[r2SCAN+D3(BJ)] orthorhombic Sr2OIBr (Ima2, #46) (remark: doubtful: it includes the strain energy of another functional's geometry): ΔH_f = -2.70 eV per atom
[HISS+SOC] cubic Zn3PbTe4 (P-43m, #215): volume per atom = 32.8 A^3/atom
[rVV10] 2H-vanadium ditelluride: density of states within about 0.2 eV of the Fermi energy = 0.332 states/eV per atom, electron spin polarization in an energy window around E_F = -41.42 %, largest local spin magnetic moment μ_spin = 1.011 Bohr magnetons
[DFT-PBEsol] orthorhombic In7N3As3Sb (Imm2, #44), -0.8% [001] uniaxial strain: volume per atom = 22.6 A^3/atom
[DFT-PBEsol] AlB2-type scandium diboride: phonon-induced electrical resistivity parallel to the basal plane at 300 K = 7.257 uOhm cm, electron-phonon coupling strength λ = 0.296, electron mean free path at 300 K = 14.18 nm; vs experiment: resistivity 15 μΩ cm (295 K)
[SevenNet-l3i5 (machine-learned potential)] rhombohedral SnIn2BaO6 (R3, #146): G_VRH = 45.38 GPa, modulus of elasticity (Hill average) = 120.4 GPa, elastic tensor component C11 = 199.7 GPa, elastic tensor component C12 = 96.71 GPa, elastic tensor component C13 = 70.64 GPa, elastic tensor component C33 = 173.8 GPa
[DFT (r2SCAN)] orthorhombic Al3As2N (Cmc21, #36) (remark: doubtful): electron effective mass m* = 0.40 m_e
[PET-OMat-S (machine-learned potential)] monoclinic Al4GaInN2As4 (Cm, #8): ΔH_f = -0.31 eV per atom
[rev-vdW-DF2] rhombohedral SnSe2 (tin diselenide) (R-3m, #166): volume per atom = 27.6 A^3/atom; vs experiment: SnSe2 (P-3m1): volume 25.64 Å³/atom (diffraction)
[DFT (r2SCAN)] NaBC (P63/mmc), -3% biaxial strain in the (0001) plane: a-axis lattice constant = 2.723 Å, cell length c = 8.322 Å, mass per unit volume = 2.847 g/cm3, mean nearest-neighbour distance = 1.917 Å, minimum first-shell coordination distance d_min of C = 1.572 Å, longest C bond length in the first coordination shell = 1.572 Å
[PET-MAD-S 1.6 (machine-learned potential)] tetragonal CdZnZrY (I4/mmm, #139): volume per atom = 22.1 A^3/atom
[hybrid DFT (HSE06)] VMo (P4/nmm): volume per atom = 14.1 A^3/atom
[MS-PBEl] trigonal Al2Hf4CB (P-3m1, #164): volume per atom = 17.2 A^3/atom
[DFT (r2SCAN)] trigonal MoZr2TiN4 (P3m1, #156) (remark: doubtful): softest optical mode frequency at q = 0 (negative if unstable) = 101.1 1/cm
[HSE06+BSE] AsNO (Cc): exciton binding energy (lowest direct state) = 0.915 eV, lowest bright exciton energy = 4.097 eV, n at 589 nm including e–h interaction = 2.053
[HISS] anti-CdI2-type tantalum hemicarbide (remark: without LO-TO splitting): highest optical phonon frequency at Γ = 694 1/cm